{"formula": "Pb₃SnTe₄", "sg": "Pmm2, No. 25", "xc": "r2SCAN+rVV10", "formation energy [eV/atom]": -0.43}
{"formula": "B33 ZrNi", "sg": "Cmcm, No. 63", "xc": "DFT-r2SCAN", "formation energy [eV/atom]": -0.46, "experiment": "formation enthalpy -0.5234 eV/atom (298 K, direct synthesis calorimetry)"}
{"formula": "NaMgZn₂GaO₅", "sg": "P2₁, No. 4", "xc": "DFT-r2SCAN", "formation energy [eV/atom]": -2.04}
{"formula": "LiYMo₆S₈", "sg": "P-1, No. 2", "xc": "r2SCAN+rVV10", "formation energy [eV/atom]": -1.09}
{"formula": "GaAlS₃", "sg": "Cc, No. 9", "xc": "r2SCAN+rVV10", "formation energy [eV/atom]": -1.03}
{"formula": "V₅HTe₄", "sg": "I4/m, No. 87", "xc": "DFT-PBEsol", "formation energy [eV/atom]": -0.34}
{"formula": "CaLaAlSiN₄", "sg": "I-4, No. 82", "xc": "DFT-HSE06", "formation energy [eV/atom]": -1.28}
{"formula": "Na₂ZnSiTe₄", "sg": "I-42m, No. 121", "xc": "r2SCAN+rVV10", "formation energy [eV/atom]": -0.52}